formula & space group & system & experimental value & method & remark & result \\
\hline
AlNO$_4$(100) surface & I$\bar{4}$ & d$_{slab}$ = 9.2 Å & - & PBE+D3 & - & ionization energy 7.32 eV \\
Fe3NiAs2 & Pmn21 & - & - & PBEsol & - & formation energy from the elements -0.17 eV per atom \\
Mg$_6$GaSb & Pmm2 & Si-for-Sb substitution, site fraction 1/4 & - & r²SCAN & - & average DOS within approximately ±0.4 eV of the Fermi level 0.404 states/eV per atom \\
BN & - & Si-for-N substitution in a sheet, site fraction 1/16 & - & LDA & doubtful & ionization energy 5.55 eV \\
ordered Ga$_{0.5}$Al$_{0.5}$As$_{0.75}$Sb$_{0.25}$(11$\bar{2}$0) surface & R3m & d$_{slab}$ = 4.1 Å & - & PET-MAD-S 1.6 (machine-learned potential) & - & surface formation energy 0.57 J m⁻² \\
1T-SnSSe & - & two-dimensional crystal, 3 monolayers & - & r²SCAN+D3(BJ) & - & energy of cleavage 0.31 J m⁻² \\
M'-YTaO4 & P2/c & W substituting for Ta, 1 in 4 & undoped YTaO4 (P2/c): band gap 5.1 eV (powder, absorption edge and luminescence excitation) & PBE0@PBE & - & theoretical width of the largest electronic gap close to E$_F$ 3.438 eV; theoretical energy gap between occupied and unoccupied states 2.260 eV; net spin magnetisation per cell 1 μB; largest local magnetic moment (spin contribution) 0.661 μB \\
Ag$_7$Au$_5$In$_2$Sn$_2$ & I$\bar{4}$2m & - & - & revPBE & - & average DOS within approximately ±0.4 eV of the Fermi level 0.302 states/eV per atom \\
Al3Co & Pm-3m & (111) surface, 10.8 Å film & - & PW91 & - & average DOS within approximately ±0.2 eV of the Fermi level 0.465 states/eV per atom \\
LaB$_5$P & P4mm & - & - & revPBE & doubtful: it includes the strain energy of another functional's geometry & formation energy from the elements -0.14 eV per atom \\
CoAl & - & (100)-oriented film, thickness ≈ 8 Å, indices referred to the ordered cell, Ga substituted for the outermost Al & - & PBE & - & workfunction 4.42 eV \\
α′-CoFe & - & neutral Co vacancy defect, supercell size: 32 atoms, chemical potential limit: Co-rich & - & PBE & - & energy of formation 1.56 eV \\